Simulation summary

HSE06 predicts that SrCeGd11Cu3O24 (space group P1, #1) has an average volume per atom of 13.9 Å³ per atom.
r²SCAN gives Li2HfO3 (space group C2/c, #15) an average volume per atom of 9.9 Å³ per atom.
r2SCAN+rVV10 predicts that Mg2Sn2AsP3 (space group C2) has an average volume per atom of 25.4 Å³ per atom.
HSE06 predicts that MgB2C2 (space group Pnnm, #58) has an average volume per atom of 9.2 Å³ per atom.
LDA gives Sc2TaNb20S40 (space group P-1, #2) an average volume per atom of 18.1 Å³ per atom.
r²SCAN predicts that Zn2CrO4 (space group P4122, #91) has an average volume per atom of 10.4 Å³ per atom.
HSE06 gives pyrochlore Cd2Ta2O7 an average volume per atom of 12.8 Å³ per atom. When Cd2Ta2O7 (Fd-3m) is measured, the volume is 12.71 Å³/atom (diffraction).
r²SCAN predicts that ZrNb2C2 (space group C2/m, #12) has an average volume per atom of 13.9 Å³ per atom.